First-principles data

1. cubic In4 Nb1 (space group Im-3m, no. 229): r2SCAN K_0 64 GPa
2. orthorhombic F2 Mg1 O2 Sn1 (space group Pca2₁, no. 29): r2SCAN K_0 128 GPa
3. Tl4Si2Te5Se (space group P-1): r²SCAN+rVV10 K_0 22 GPa
4. orthorhombic Hg3 Rh1 (space group Cmmm, no. 65): r²SCAN+rVV10 K_0 79 GPa
5. monoclinic Al1 Ir5 O24 V6 (space group C2/m, no. 12): r²SCAN+U K_0 113 GPa
6. orthorhombic Au1 Cu2 (space group Cmmm, no. 65): r2SCAN K_0 159 GPa
7. orthorhombic Co1 Ge1 Ta4 (space group Cmme, no. 67): r2SCAN K_0 222 GPa
8. orthorhombic As1 C1 Nb3 (space group Cmcm, no. 63): PBEsol K_0 215 GPa
9. Ni9O14 (space group C2/m): r²SCAN+U K_0 90 GPa
10. m-LaVO₄: r2SCAN K_0 105 GPa; vs lab value: bulk modulus = 99 GPa (equation of state)
11. rhombohedral Bi1 S2 Tl1 (space group R-3m, no. 166): r2SCAN K_0 46 GPa; vs lab value: bulk modulus = 37.6 GPa
12. tetragonal Rh5 Si2 Sn1 (space group I4/mcm, no. 140): PBEsol K_0 197 GPa
13. monoclinic Hf1 O4 Se1 (space group C2/c, no. 15): r²SCAN+D4 K_0 33 GPa
14. triclinic Cu1 Ni3 O7 (space group P-1, no. 2): r2SCAN K_0 131 GPa
15. rhombohedral Al1 Na3 Nb2 O6 (space group R-3m, no. 166): r2SCAN K_0 158 GPa
16. monoclinic Bi2 In3 O8 (space group C2/m, no. 12): r2SCAN K_0 123 GPa
17. rhombohedral Al4 C4 Hf1 (space group R-3m, no. 166): r2SCAN K_0 188 GPa
18. orthorhombic Bi2 Cs7 Nb1 Sb2 (space group Pmn2₁, no. 31): r²SCAN+rVV10 K_0 12 GPa
19. hexagonal Al1 O3 Sc1 (space group P6₃/mmc, no. 194): r2SCAN K_0 213 GPa; vs lab value: Al1 O3 Sc1 (Pnma): bulk modulus = 218 GPa (isothermal equation of state from diffraction to 5.2 GPa)
20. cubic Ac1 Cr1 O3 (space group Pm-3m, no. 221): PBEsol K_0 198 GPa
21. monoclinic Ag1 Cu3 Li2 O6 (space group C2/m, no. 12): r²SCAN+U K_0 81 GPa
22. hexagonal Hg1 Pd1 (space group P6₃/mmc, no. 194): r2SCAN K_0 106 GPa
23. ScMgTiB6 (space group P6mm): r2SCAN K_0 194 GPa
24. CaLaCoN2 (space group Pnma): r2SCAN K_0 98 GPa
25. orthorhombic ordered Cd₀.₅Zn₀.₅O (space group Pmn2₁, no. 31): r2SCAN K_0 118 GPa
26. monoclinic Ca1 Ni5 O10 (space group C2/m, no. 12): r2SCAN K_0 91 GPa
27. monoclinic Cd1 Hg1 Zn1 (space group C2/c, no. 15): r²SCAN+rVV10 K_0 54 GPa
28. Sr2LaNb4SbO8 (space group P21/m): r2SCAN K_0 130 GPa
29. tetragonal Be2 Po1 Te1 (space group I-42d, no. 122): r²SCAN+rVV10 K_0 57 GPa
30. monoclinic Fe1 K1 O4 Si1 (space group P2₁, no. 4): r²SCAN+U+rVV10 K_0 48 GPa
31. rhombohedral As2 Se3 (space group R-3m, no. 166): r²SCAN+rVV10 K_0 40 GPa; vs lab value: As2 Se3 (amorphous): bulk modulus = 14 GPa (adiabatic)
32. triclinic As1 K3 Li1 Na2 P17 (space group P1, no. 1): r2SCAN K_0 16 GPa